| Compound | Space group | Case | Method | Remark | Result | experimental value |
|---|---|---|---|---|---|---|
| InAlSb2 | P-4m2 | - | an optimally tuned hybrid (PBE-based) | - | tuned share of exact exchange at short range 27.5 %; spread of the Wannier function that it's tuned on 4.33 Å² | - |
| Sr15Co2Sc2Ti6O35 | P-1 | - | r²SCAN | - | volume 13.0 Å³/atom | - |
| Zr3C2 | P-3m1 | - | r2SCAN+rVV10 | - | shear modulus 56 GPa; Young's modulus 150 GPa | - |
| Ti3TcRu2 | Cmmm | - | r²SCAN | - | calculated band gap 0.00 eV | - |
| CsGa(SO4)2 | P-3 | - | HSE | - | calculated least direct gap 7.31 eV | - |
| LaCuPd2S4 | P42/mmc | - | r²SCAN | - | density 5.86 g/cm³; cohesive energy 4.53 eV/atom; states at Fermi level 0.31 per eV per atom | - |
| Sr5Nb2O10 | C2 | - | HSE | - | calculated band gap 4.12 eV | - |
| TbCoGe2 | Cmcm | (110) slab, spin-paired calculation | r²SCAN | - | work function 3.47 eV | - |
| Li2Sc2Hf2N5 | P-3m1 | - | r²SCAN | - | bulk modulus 76 GPa | - |
| Ti2FeCo3 | R-3m | - | r²SCAN | - | formation energy -0.24 eV/atom | - |
| omega-phase zirconium | - | - | r²SCAN | - | shear modulus 49 GPa; Young's modulus 127 GPa | shear modulus = 45.1 GPa (ultrasonic interferometry at 6.9-10.9 GPa), Young's modulus = 118.3 GPa (ultrasonic velocities) |
| pyrochlore Dy2Hf2O7 | - | - | r2SCAN+rVV10 | - | density-of-states mass of the electrons 0.63 mₑ; density-of-states mass of the holes 3.92 mₑ; electrons' least distance to the next band, among the states near their edge 1.86 eV; electron mass in the lightest direction 0.65 mₑ; electron mass in the heaviest direction 0.65 mₑ; distance from the electrons' edge to the other spin's 0.00 eV | - |
| Ca3Mg2Te5 | P63/mmc | - | r2SCAN+rVV10 | - | density 4.53 g/cm³; energy above competing phases 36 meV/atom; cohesive energy 3.81 eV/atom | - |
| rock-salt zirconium(II) oxide | Fm-3m | - | r²SCAN | - | density 7.44 g/cm³; cohesive energy 6.69 eV/atom; states at Fermi level 0.445 per eV per atom | - |
| Bi5Ga2O12 | C2/m | - | r²SCAN | - | volume 13.5 Å³/atom | - |
| Li7TaO6 | R3 | (0001) surface | r²SCAN | - | surface energy 0.63 J/m2 | - |
| Ba2SrLa2Cu2Ti3O15 | Pma2 | - | r2SCAN+U | the crystal is unstable | energy to give off O2 0.98 eV per molecule | - |
| Ba11BiCu6W6O36 | P1 | - | r2SCAN+U | the magnetic order is undecided | net magnetic moment 0.08 μB/atom | - |
| PtAg2 | Immm | - | r²SCAN | - | net magnetic moment 0.00 μB/atom | - |
| Mg4Se3S | I-42m | - | DD-r2SCANH with spin-orbit coupling | - | excess of the least direct gap over the band gap by DD-r2SCANH 0.00 eV | - |
| PdGaF7 | C2/c | - | r2SCAN+rVV10 | - | formation energy -2.05 eV/atom | - |
| ZrTi2GeSi5 | Cmcm | (010) slab | r²SCAN | on (010), next to Ge | energy of H2's fragments side by side in r2SCAN -0.15 eV | - |
| Cu5Al5GeO12 | P2/m | - | r2SCAN+U+rVV10 | - | shear modulus 71 GPa; Young's modulus 186 GPa | - |
| Pb2Sc7N6 | P63/mmc | spin-paired calculation | r2SCAN+rVV10 | - | volume 14.1 Å³/atom | - |